First-principles data

KLuIn2Br6 in R3 by PBEsol → hole conductivity effective mass (directional harmonic mean) 1.476 m₀, arithmetic mean of the Voigt and Reuss shear moduli 3.06 GPa, E_Hill 8.52 GPa, elastic stiffness coefficient c11 22.82 GPa, elastic stiffness coefficient c12 18.61 GPa
PdCoO2 delafossite, +1.6% biaxial strain parallel to (10-10), zero out-of-plane strain by optB88-vdW → calculated VBM–CBM gap 0.00 eV; vs expt.: unstrained PdCoO2 (delafossite, R-3m): band gap = 0 eV (metallic, no gap)